{"formula": "BaAlBO₃F₂", "sg": "P-62c, no. 190", "case": "under biaxial strain of -1.5% in the (0001) plane", "xc": "DFT-PBEsol", "E_strained − E_unstrained [meV per atom]": 3.612, "average of the two in-plane principal stresses (tension taken as positive) [GPa]": -3.156}
{"formula": "EuMn₆Ga₂Sn₄", "sg": "P6/mmm, no. 191", "xc": "PBE+U", "net magnetic moment μ [μB per atom]": 0.6}
{"formula": "GeBiSb₃Te₇", "sg": "P3m1, no. 156", "case": "under biaxial strain of +1% in the (0001) plane", "xc": "rev-vdW-DF2", "a [Å]": 4.368, "c lattice constant [Å]": 23.48, "density [g/cm3]": 6.591, "mean NN distance [Å]": 3.055, "shortest Sb–X distance (X in the first shell) [Å]": 3.038, "longest center-to-vertex distance in the Sb coordination polyhedron [Å]": 3.206}
{"formula": "BaSr2Ti3O9", "sg": "P-3m1", "xc": "MACE-MPA-0 (machine-learned potential)", "remark": "without LO-TO splitting", "highest-frequency Γ mode without LO–TO splitting [cm-1]": 771}
{"formula": "Ti₃Ru₂Al₃", "sg": "Pmm2, no. 25", "xc": "DFT-PBE", "longest center-to-vertex distance in the Al coordination polyhedron [Å]": 3.210}
{"formula": "Pb₂SnSSe₂", "sg": "Immm, no. 71", "xc": "r²SCAN+rVV10", "E_form [eV/atom]": -0.6}
{"formula": "In₂AlN₂As", "sg": "Pm, no. 6", "case": "under biaxial strain of +1.6% in the (010) plane, other dimensions fixed", "xc": "DFT-PBEsol", "mean NN distance [Å]": 2.149, "shortest N–X distance (X in the first shell) [Å]": 1.924, "longest center-to-vertex distance in the N coordination polyhedron [Å]": 2.514}
{"formula": "BeZnO2", "sg": "P3m1", "xc": "MACE-MPA-0 (machine-learned potential)", "E_form [eV/atom]": -2.1}
{"formula": "cubic Rb₂S", "xc": "DFT-PBEsol", "cell volume per atom [Å^3/atom]": 38, "experiment": "volume 37.31 Å³/atom (diffraction)"}
{"formula": "Co₂Ag₂AlAs", "sg": "P3m1, no. 156", "xc": "DFT-PBE", "near-Fermi-level density of states (DOS, window half-width ≈ 0.2 eV) [states/eV per atom]": 0.737, "spin polarization around the Fermi energy [%]": -12.48}
{"formula": "Al₃P₂As", "sg": "P3m1, no. 156", "xc": "PBEsol+D3(BJ)", "v_t (polycrystal) [km s⁻¹]": 3.867, "Debye temperature (elastic) [K]": 466.7}
{"formula": "In4Te5S", "sg": "Cm", "xc": "HSE06@PBE", "computed min. direct gap [eV]": 1.281}
{"formula": "SnSi₄CGe₄", "sg": "R3m, no. 160", "case": "at p = 1 GPa", "xc": "GFN1-xTB (tight binding)", "cell volume per atom [Å^3/atom]": 21}
{"formula": "WS₂", "sg": "P6₃/mmc, no. 194", "case": "under uniaxial strain of -0.75% in the [1-100] direction", "xc": "DFT (LDA)", "remark": "doubtful", "effective mass of electrons [m_e]": 0.48}
{"formula": "ordered CeAlGe₀.₅Si₀.₅", "sg": "Imm2, no. 44", "case": "under uniaxial strain of -1% in the [001] direction", "xc": "DFT-PBE", "longest center-to-vertex distance in the Al coordination polyhedron [Å]": 2.464, "mean transverse normal strain [%]": 0.328}
{"formula": "SrCaF4", "sg": "R-3m", "xc": "DFT (LDA)", "computed min. direct gap [eV]": 6.550}
{"formula": "ordered ZnS₀.₄Se₀.₄Te₀.₂", "sg": "I-4m2, no. 119", "case": "under uniaxial strain of +1% in the [001] direction", "xc": "DFT-PBEsol", "remark": "doubtful", "static dielectric constant ε_0": 10}
{"formula": "alumotantite (AlTaO₄)", "case": "under biaxial strain of -1.6% in the (010) plane", "xc": "MACE-MPA-0 (machine-learned potential)", "lowest ω_opt(Γ) (< 0 if imaginary) [cm-1]": 88.89}
{"formula": "anti-Th3P4-type La₄Sb₃", "case": "under uniaxial strain of -2.4% in the [111] direction", "xc": "DFT-PBE", "cell volume per atom [Å^3/atom]": 32, "experiment": "unstrained La4Sb3 (I-43d): volume 32.08 Å³/atom (diffraction)"}
{"formula": "HLuO₂", "sg": "Pa-3, no. 205", "xc": "DFT-HSE06", "computed min. direct gap [eV]": 6.556}
{"formula": "TiWO₅", "sg": "Pmc2₁, no. 26", "xc": "DFT-PBE", "longest center-to-vertex distance in the W coordination polyhedron [Å]": 1.945}
{"formula": "wurtzite BeSe", "xc": "PBE+D3", "remark": "doubtful", "bulk elastic modulus [GPa]": 133, "experiment": "BeSe (zincblende, F-43m): bulk modulus 92 GPa"}
{"formula": "WNb₆", "sg": "Fmmm, no. 69", "xc": "MACE-MPA-0 (machine-learned potential)", "cell volume per atom [Å^3/atom]": 18}
{"formula": "Mo₂Ru₂CN₃", "sg": "P3m1, no. 156", "case": "at p = 12 GPa", "xc": "LAK", "near-Fermi-level density of states (DOS, window half-width ≈ 0.2 eV) [states/eV per atom]": 0.779}